| compound | space group | case | method | remark | result | experimental value |
|---|---|---|---|---|---|---|
| Mg3V2O8 | Cmce | - | HSE06 | - | calculated energy band gap 5.0 eV | optical gap = 3.85 eV (fundamental absorption boundary, optical absorption) |
| cubic Y-Pd-Sn compound Y₂PdSn | Fm3̄m | - | the RPA on the bulk modulus (on r2SCAN's orbitals) | - | RPA bulk modulus 87.8 GPa | - |
| orthorhombic palladium indium silicide (Pd₄InSi) | Pnma | (100) surface plane | r2SCAN | - | surface energy γ 1.4 J m⁻² | - |
| LaAgO2 | R-3m | - | the RPA on a second structure type (on r2SCAN's orbitals) | - | RPA relative energy of the chalcopyrite phase 274 meV atom⁻¹; abs(ΔE_RPA) vs. the chalcopyrite phase 274 meV atom⁻¹ | - |
| NaV3O7 | Pnma | - | HSE06 | - | calculated energy band gap 1.6 eV | - |
| rhombohedral CsCa(NO₂)₃ | R3 | - | r2SCAN | - | average volume per atom 15 Å3/atom | - |
| orthorhombic lanthanum iridium boride (La₂IrB₁₀) | Pbam | - | r2SCAN | - | volumetric mass density 6.78 g/cc; energy above the lowest-energy combination of other phases -8 meV atom⁻¹; cohesion energy 6.57 eV atom⁻¹; Fermi-level density of states 0.16 per eV per atom | - |
| cubic yttrium aluminum carbide (Y₃AlC) | Pm3̄m | - | r2SCAN | - | magnetic moment 0.0 μ_B/atom | - |
| CoSn-type iron monostannide(101̄0) surface | - | - | r2SCAN | - | vacuum work function 4.3 eV | FeSn (hexagonal kagome (alternating Fe3Sn and Sn2 layers), P6/mmm): work function = 4.1 eV (film, (0001) face, secondary electron cut-off photoemission) |
| scheelite-type barium molybdate | I4₁/a | - | derived from the RPA on the volume (on r2SCAN's orbitals) | - | theoretical density from the RPA equilibrium volume 4.93 g/cc | density = 4.87 g/cm³ (scheelite, X-ray density, X-ray diffraction) |
| cubic magnesium rhodium germanide (MgRh₂Ge) | Fm3̄m | - | the RPA on formation and cohesion (on r2SCAN's orbitals) | - | RPA cohesive energy 4.76 eV atom⁻¹; RPA-calculated E_form -0.62 eV atom⁻¹ | - |
| monoclinic sodium manganese oxide (Na₂MnO₃) | C2/m | - | HSE06 | - | calculated direct gap Eg^dir 3.90 eV | - |
| tetragonal Cs₂(N₃)Cl | P4/mbm | - | r2SCAN+rVV10 | - | volumetric mass density 3.77 g/cc; energy above the lowest-energy combination of other phases 1 meV atom⁻¹; cohesion energy 3.82 eV atom⁻¹ | - |
| orthorhombic yttrium fluoride | - | - | HSE06 | - | calculated direct gap Eg^dir 10.26 eV | - |
| tetragonal lithium hafnium hydride (LiHf₂H₆) | I4/mmm | - | r2SCAN | - | average volume per atom 8 Å3/atom | - |
| orthorhombic silicon nitride imide (Si₂N₃H) | Cmc2₁ | - | r2SCAN | - | modulus of elasticity in shear 102 GPa; Young's modulus (Y) 236 GPa | - |
| YZr3N4 | R-3m | - | r2SCAN | - | heat of formation -1.9 eV atom⁻¹ | - |
| tetragonal MgIn₂GeN₄ | I4̄2m | - | the RPA on formation and cohesion (on r2SCAN's orbitals) | from fcc In | RPA-calculated E_form -0.33 eV atom⁻¹ | - |
| orthorhombic titanium molybdenum manganese boride (TiMo₃Mn₂B₄) | Amm2 | - | r2SCAN | - | average volume per atom 11 Å3/atom | - |
| trigonal Sc-Fe-Al compound Sc₃Fe₈Al | P3m1 | - | r2SCAN | - | maximum local moment m_max 2.54 μ_B; saturation magnetization 0.00 T; absolute value of the spin polarization at EF 0.00 %; ferromagnetic stabilization energy relative to the lowest competing magnetic order -5 meV per magnetic atom | - |
| orthorhombic Mg-Co-Ni compound MgCoNi(001) surface | Amm2 | - | r2SCAN | - | surface energy γ 1.6 J m⁻² | - |
| tetragonal Li₂SrSiSe₄ | I4̄2m | - | diffusion Monte Carlo on cohesion (with LDA's fixed nodes) | - | atomisation energy per atom calculated with diffusion QMC 3.88 eV atom⁻¹ | - |
| 2H-CuAlO2 | P63/mmc | - | r2SCAN | - | magnetic moment 0.0 μ_B/atom | - |
| monoclinic K₂Na₂Gd₄Nb₂O₁₃ | C2/c | - | r2SCAN | the magnetic order is undecided | magnetic moment 0.0 μ_B/atom | - |
| orthorhombic sodium scandium titanium oxide (NaScTiO₄) | Pmc2₁ | - | HSE06 | - | calculated direct gap Eg^dir 4.28 eV | - |
| rhombohedral hafnium aluminum carbide (Hf₂Al₄C₅) | R3̄m | - | the RPA on the bulk modulus (on r2SCAN's orbitals) | - | RPA bulk modulus 194 GPa | - |
| monoclinic manganese gallium fluoride (MnGaF₅) | C2/c | - | the RPA on the spins' coupling (on r2SCAN+U's orbitals) | too small to rank the orders | RPA energy difference ΔE = E(AFM) − E(FM) -2 meV per magnetic atom | - |
| Sc3MgC4 | Immm | - | the RPA on formation and cohesion (on r2SCAN's orbitals) | - | RPA-calculated E_form -0.43 eV atom⁻¹; RPA cohesive energy 5.63 eV atom⁻¹ | - |
| tetragonal strontium manganese oxide (Sr₂MnO₄) | I4/mmm | - | r2SCAN | - | calculated direct gap Eg^dir 1.20 eV; calculated Eg (with SOC) 1.18 eV | - |
| orthorhombic Ta-V-Ni compound TaVNi(113) surface | Amm2 | no spin | r2SCAN | - | surface energy γ 2.9 J m⁻² | - |
| Ag2CuNbTe4 | P-42m | - | r2SCAN+rVV10 | - | bulk modulus B 28 GPa | - |
| orthorhombic Ag₃Sn | - | - | r2SCAN | - | bulk modulus B 90 GPa | - |